crystal, space group, system, theory, remark, result, experiment
Y2BiO2, I4/mmm, "Ge substituting for Bi, 1 in 5", MACE-MPA-0 (machine-learned potential), -, energy of substitution 0.88 eV, -
MnAl3Zn2S8, R-3m, -, PET-OMat-S (machine-learned potential), -, C44 40.27 GPa; highest Gamma-point phonon wavenumber of the calculated cell 421.6 1/cm; Poisson's ratio νH in the Hill approximation 0.259; polycrystalline longitudinal sound velocity 6.391 km/s; isotropic aggregate VS 3.643 km/s; Debye characteristic temperature from elastic data 458.5 K, -
Sc2PtPd, Fm-3m, "neutral Pd-on-Pt antisite, 32-atom cell, from the pure elements", LDA, doubtful: it includes the strain energy of another functional's geometry, formation enthalpy 0.72 eV, -
V4InC2Sb, P-6m2, "(11-20) surface, 6.1 Å film", HISS, doubtful: it includes the strain energy of another functional's geometry, specific surface energy 1.92 J/m2, -
AlRu4Sc2Mg, P4/mmm, "Si_Al defect, 1 out of 4", HSE06, -, DOS near EF (about ±0.4 eV) 0.664 states/eV per atom, -
Cu4AlInS6, Cm, -, HSE06, -, computed electronic band gap 0.00 eV, -
Bi2S2Se, -, "Br_Se defect in a sheet, 1 out of 7", r2SCAN, -, work function Φ 4.72 eV, -
Ba4AgGe, C2/c, "(001) surface, 9.2 Å film", HISS, -, DOS near EF (about ±0.2 eV) 0.733 states/eV per atom, -
Ga5Sc7Ge6O30, P1, -, r2SCAN, doubtful, harmonic average of the effective mass of holes over crystal directions 3.048 m_0, -
AlLaO3(010) surface, C2/c, 9.8 Å thick film, HSE06, doubtful: it includes the strain energy of another functional's geometry, specific surface energy 1.08 J/m2, -
LuHOSe, P21/m, -, r2SCAN, -, average electron effective mass 1.23 m_0, -
PbSeO4, P21/c, -, HSE06, -, computed largest energy gap near the Fermi level 5.126 eV; computed E_LUMO − E_HOMO 5.126 eV, "band gap 4.3 eV (powder, diffuse reflectance)"